DFT results

* Ga₄AlAs₃N₂ (C2, #5): r²SCAN V/N 17 Å³/atom
* AlSn₃Cu₂ (Fmm2, #42): r2SCAN+SOC V/N 19 Å³/atom
* CuZnIn2 (P63/mmc): HSE V/N 20 Å³/atom
* C49 hafnium digermanide, ε_biax = -0.75% in the (001) plane: HSE V/N 18 Å³/atom [experiment: unstrained HfGe2 (Cmcm): volume 18.03 Å³/atom (diffraction)]
* ordered Hf₀.₅Zr₀.₅TaSe₄ (C2/m, #12): r2SCAN+D3(BJ) V/N 24 Å³/atom
* RbKPtC2 (P3m1): rSCAN V/N 25 Å³/atom
* NbW₃ (Immm, #71), at 8 gigapascals: r2SCAN+SOC V/N 16 Å³/atom
* HgCd3S2Se2 (R3m): PET-OMAD-S (machine-learned potential) V/N 27 Å³/atom